First-principles data

* tetragonal strontium iron cobalt silicide (SrFeCoSi2) [I-4m2, #119], +1.5% biaxial strain in the (001) plane: r2SCAN wavenumber of the lowest-lying optical phonon at the Brillouin zone centre (negative if imaginary) 147.0 cm⁻¹
* monoclinic cadmium chloride (CdCl3) [C2, #5]: HSE06 calculated lowest direct bandgap 4.361 eV
* cubic Na3SH [Pm-3m, #221]: HSE06 electron effective mass 0.37 m0
* β-trigermanium tetranitride, at 10 GPa: HSE06 average volume per atom 12 Å³/atom
* hexagonal SrCdSn intermetallic [P6_3mc, #186]: MACE-MPA-0 (machine-learned potential) ΔH_f -0.5 eV/atom
* RbLiCaSe2 [I-4m2]: PET-OMAD-S (machine-learned potential) elastic stiffness c44 0.77 GPa, Hill-averaged Poisson ratio 0.366
* cubic RhAsSe [P2_13, #198], at 5 GPa: r²SCAN+D3(BJ) low-frequency dielectric constant 22
* monoclinic strontium indium tantalum oxide (Sr2InTaO6) [C2/m, #12]: TPSSh calculated lowest direct bandgap 5.113 eV [expt.: Sr2InTaO6 (P21/c): band gap 3.84 eV (powder, diffuse reflectance)]
* trigonal CsLi5Bi2 intermetallic [P3m1, #156]: SG4 average volume per atom 28 Å³/atom
* orthorhombic Pt4AgTiCu4 intermetallic [Pmmm, #47], at 5 GPa: r2SCAN average volume per atom 14 Å³/atom
* tetragonal LaPtAsF [P4/nmm, #129]: HSE06 ΔH_f -2.1 eV/atom
* PtCoO2 [R-3m]: PBEsol (remark: doubtful: the k-mesh, or the interpolation on it, may be too coarse) electron-phonon coupling constant λ 0.075